C24H20Si (P-421c): calculated and measured properties

Lattice constant a. Calculations give 11.47 Å with HSE06+D3. Experiment gives 11.448 Å (293 K, diffraction).

Lattice constant c. Calculations give 6.647 Å with HSE06+D3. In the lab it is 7.064 Å (293 K, diffraction).

Volume. Calculations give 9.724 Å³/atom with HSE06+D3, 9.606 Å³/atom with r2SCAN+D3(BJ)-ATM, 9.515 Å³/atom with rVV10 and 9.45 Å³/atom with r2SCAN+D3(BJ). In the lab it is 10.29 Å³/atom (293 K, diffraction).